Relaxed structures from a DFT study of Au on Al's site in AlSb (F-43m)

They can include metastable forms and reference structures, such as a clean host or a free molecule. Learned potentials proposed many of the starting structures, and made any amorphous part.

A periodic cell (Al26AuSb27, charge -2), relaxed in DD-RSH-CAM:
54
Lattice="9.2372 0 -9.2372 0 9.2372 -9.2372 9.2372 9.2372 0" pbc="T T T"
Al 12.282 12.278 -18.444
Al 15.405 15.402 -18.427
Sb 10.747 10.755 -16.961
Sb 13.839 13.833 -16.959
Sb 16.928 16.941 -16.952
Al 12.274 9.274 -15.436
Al 9.265 12.278 -15.428
Al 15.369 12.307 -15.389
Al 12.312 15.356 -15.398
Al 18.411 15.41 -15.426
Al 15.397 18.413 -15.411
Sb 10.762 7.691 -13.885
Sb 13.841 10.738 -13.87
Sb 7.68 10.77 -13.876
Sb 10.75 13.833 -13.872
Sb 16.935 13.843 -13.866
Sb 13.847 16.911 -13.862
Al 12.304 6.174 -12.313
Al 9.229 9.23 -12.336
Al 15.408 9.271 -12.304
Al 6.16 12.313 -12.312
Al 12.32 12.306 -12.344
Al 18.423 12.292 -12.307
Al 9.281 15.401 -12.306
Al 15.385 15.365 -12.325
Al 12.297 18.411 -12.312
Sb 10.774 4.6 -10.789
Sb 7.689 7.686 -10.786
Sb 13.87 7.695 -10.773
Sb 4.596 10.77 -10.794
Sb 10.772 10.771 -10.786
Sb 16.922 10.77 -10.79
Sb 13.843 13.842 -10.777
Sb 7.694 13.873 -10.777
Sb 10.753 16.94 -10.782
Au 18.449 9.248 -9.26
Al 15.404 12.294 -9.289
Al 12.284 15.411 -9.3
Al 9.232 6.135 -9.243
Al 6.138 9.231 -9.246
Al 12.326 9.236 -9.235
Al 9.234 12.323 -9.239
Sb 7.685 4.6 -7.701
Sb 4.588 7.693 -7.712
Sb 10.776 7.684 -7.7
Sb 7.687 10.77 -7.7
Sb 13.869 10.78 -7.691
Sb 10.772 13.877 -7.703
Al 6.161 6.175 -6.171
Al 12.309 12.321 -6.166
Al 9.241 9.235 -6.148
Sb 4.618 4.631 -4.62
Sb 7.702 7.695 -4.605
Sb 10.784 10.78 -4.606
